Within SOGGA, a Sr_Rb center in RbNaMg₂P₂ (space group P4mm) (1 in 8) (remark: doubtful) is found to have a total spin moment per cell of 0.494 μB and a largest atomic spin magnetic moment of 0.015 μB. Within optB86b-vdW, CsRbV2N4 (space group F-43m) is found to have an average electron effective mass of 0.21 m0. AlGa3Ge2O10 (space group Cm) was studied in MACE-MPA-0+D3(BJ) (machine-learned potential), where its bulk modulus equals 182 GPa. Within DFT (PBEsol), a Sc_Ta center in TaO₂ (space group I4₁/a) (1 in 8) is found to have a N(E) within ~0.4 eV of EF of 0.281 states/eV per atom. Within hybrid DFT (HSE06), Au₂SeCl₂ (space group P1̄) is found to have an average electron effective mass of 0.56 m0. A (101)-oriented surface of VW₄Si₃ (space group I4/mcm) (10.7 Å film) was studied in r2SCAN+SOC, where its surface energy equals 2.52 J/m^2. Within DFT (r2SCAN), a Bᵢ⁰ center in TiNbZn₄ (space group F4̄3m) (24-atom cell) is found to have a maximum displacement of a host atom from its unrelaxed position of 0.393 Å. Within r2SCAN+D3(BJ), Si substituting for Sn in CdSnO3 (space group Pnma) (1 in 8) is found to have a calculated largest energy gap near the Fermi level of 1.560 eV and a calculated E_gap (HOMO-LUMO) of 1.560 eV. Experiment gives undoped CdSnO3 (Pnma) a band gap of 3.0 eV (powder). Within MACE-MPA-0 (machine-learned potential), InTaO₄ (space group Cmmm) is found to have a formation energy per atom of -2.48 eV/atom. Within DFT (PBEsol), a (001)-oriented surface of LaVO₄ (space group I4₁/a) (5.9 Å film) is found to have a surface energy of 0.62 J/m^2. ScPd2AgGa2 (space group P-3m1) was studied in mBEEF, where its N(E) within ~0.4 eV of EF equals 0.414 states/eV per atom. A (100)-oriented surface of Ta₄AlSi (space group I422) (9.3 Å film) was studied in HSE12s, where its calculated band gap equals 0.00 eV. MgRuCoGe (space group F4̄3m) was studied in DFT (PBEsol) (remark: without LO-TO splitting), where its highest phonon wavenumber at q = 0 (without LO–TO splitting) equals 352 cm^-1. A Ta_Nb center in Nb₂Pd₉Bi (space group P4/mmm) (1 in 4) was studied in DFT (r2SCAN), where its N(E) within ~0.4 eV of EF equals 0.624 states/eV per atom. A Si_In center in B1 InP (1 in 16) was studied in DFT (PBEsol), where its N(E) within ~0.4 eV of EF equals 0.483 states/eV per atom. A (101̄0)-oriented surface of ZrPtSi (space group P6₃mc) (10.9 Å film) was studied in hybrid DFT (HSE06) (remark: doubtful: the cells may differ in a second way, such as a distortion that only some of them made, so their differences needn't come from the stated change), where its N(E) within ~0.2 eV of EF equals 0.536 states/eV per atom. Within HSE12, TaW₅Au₂ (space group P4̄m2) (remark: doubtful: it includes the strain energy of another functional's geometry) is found to have a mixing energy relative to W₃Au and Ta₃Au in the Pm3̄n structure of 6.235 meV per atom. A (100)-oriented surface of CuSn₂GaO₄ (space group C2/m) (5.6 Å film) was studied in DFT (PBEsol), where its calculated band gap equals 1.85 eV. Within DFT (r2SCAN), a Mn_Ga center (site 1 of 3) in Ga₇Te₁₀ (space group R32) (1 in 14) is found to have a total spin moment per cell of 4 μB and a largest atomic spin magnetic moment of 4.343 μB. Within r2SCAN+rVV10, Sb substituting for Zr in Tl2ZrS3 (space group P21/m) (1 in 4) is found to have an a-axis length of 7.923 Å, a b of 3.802 Å, a c-axis length of 10.23 Å, an average distance from the dopant site to its 6 nearest neighbors of 2.623 Å and a ΔV_atom/V_atom of 0.816 %. Within EAM (force field), Ni7PtAl4 (space group Pm) is found to have a volume per atom of 12.8 Å³ per atom. Within optB86b-vdW, a Cr_Fe center (next to 3 Co, 10 Fe and 1 Ge) in Fe₆CoGe (space group R3̄m) (1 in 24) (remark: doubtful: it includes the strain energy of another functional's geometry) is found to have a substitution energy of 0.69 eV. A Co_Cu center (next to 2 Cu, 6 Ni and 4 Sn) in Ni₃Cu₃Sn₂ (space group Pmmm) (1 in 12) was studied in DFT (PBEsol), where its a-axis length equals 3.772 Å, its b equals 3.804 Å, its c-axis length equals 7.228 Å, its average distance from the dopant site to its 12 nearest neighbors equals 2.622 Å and its ΔV_atom/V_atom equals -0.452 %. A V_Si⁰ center (site 2 of 3) in La₂MnIr₃Si₄ (space group P4̄m2) (30-atom cell) was studied in HISS, where its N(E) within ~0.4 eV of EF equals 0.432 states/eV per atom, its near-EF spin polarization equals 9.03 %, its total spin moment per cell equals 12.07 μB and its largest atomic spin magnetic moment equals 4.201 μB. Within DFT (PBEsol), SrZnAsF (space group P4/nmm) is found to have a calculated band gap of 0.67 eV. SrFeO6I (space group P312) was studied in hybrid DFT (HSE06) (remark: not the ground state), where its average electron effective mass equals 0.97 m0. BaMoWO₆ (space group P312) was studied in DFT (PBEsol), where its formation energy per atom equals -2.34 eV/atom. A (112̄0)-oriented surface of WTiSiC₃ (space group P3m1) (6.3 Å film) was studied in DFT (PBEsol), where its N(E) within ~0.2 eV of EF equals 0.403 states/eV per atom. BaSrAgB₂S₆ (space group Cm) was studied in PET-OMAD-S (machine-learned potential) (remark: doubtful: the cell and its end members may not have kept one structure), where its mixing energy relative to Ba₂AgB₂S₆ and Sr₂AgB₂S₆ in the C2/m structure equals 2.065 meV per atom. A neutral Cl vacancy in a sheet of CdCl2 (36-atom cell, Cl-rich) was studied in DFT (r2SCAN), where its energy of formation equals 3.70 eV. A (100)-oriented surface of Cd₃Zn₂S₃Se₂ (space group Imm2) (8.1 Å film) was studied in r2SCAN+rVV10, where its calculated band gap equals 1.96 eV. Within PET-OMat-S (machine-learned potential), Heusler ZrNi₂Ga (space group Fm3̄m) is found to have a volume per atom of 14.2 Å³ per atom. Measurements on it find a volume of 14.21 Å³/atom (diffraction).